DFT results

1. KI in P63/mmc, at a pressure of 1 GPa: HSE06@PBE computed Eg 4.83 eV; vs measured: KI (rocksalt, Fm-3m) at ambient pressure: band gap = 6.2 eV
2. WMoS3Se in P3m1, ε_biax = -0.75% in the (0001) plane: revTPSS computed Eg 0.74 eV
3. B3PAs2 in Imm2: rev-vdW-DF2 computed Eg 1.20 eV
4. Al3PAs2 in P3m1, biaxially strained by +1% in the (0001) plane, cell otherwise fixed: GW (G₀W₀@PBE) computed Eg 2.07 eV
5. TiO2-II, uniaxially strained by -1.5% along [001]: r2SCAN computed Eg 3.12 eV; vs measured: TiO2 (Pbcn): optical gap = 3.18 eV (nanostructure, roughly, taken as an indirect gap, at an unstated temperature, by EELS and diffuse reflectance, on a nanocrystalline powder)
6. SiC in P3m1, at a pressure of 1.5 GPa: GFN1-xTB (tight binding) computed Eg 2.23 eV; vs measured: SiC (4H polytype, P63mc) at ambient pressure: band gap = 3.26 eV
7. In5AlAs6 in P3m1, using the In5AlP6 cell parameters: HSE06+D3(BJ) computed Eg 1.13 eV
8. WMoTe4 in P-6m2, ε_biax = +1.6% in the (0001) plane: GW (G₀W₀@PBE) computed Eg 0.95 eV